PBE+D3(BJ) predicts that NaSrIn3P4 (sodium strontium indium phosphide) [#215] (+3% biaxial strain in the (001) plane) (remark: doubtful: the gap is so narrow that the bands may be crossed or inverted) has a calculated electronic band gap of 0.08 eV.

r²SCANh predicts that TlAsS2 [#166] has a calculated electronic band gap of 0.78 eV. When TlAsS2 (lorandite, P21/c) is measured, the band gap is 2.25 eV (single crystal, polarized optical spectroscopy).

mBJ predicts that ZrSn2Si3O12 [#1] (on the lattice of ZrTi2Si3O12) has a calculated electronic band gap of 5.11 eV.

HSE06@PBE predicts that WMoS2Se2 [Cm] (+1.6% uniaxial strain along [010]) has a calculated electronic band gap of 1.19 eV. Measurements on WMoS2Se2 (alloy, P63/mmc) find an optical gap of 1.74 eV (nanostructure, UV-Vis absorbance).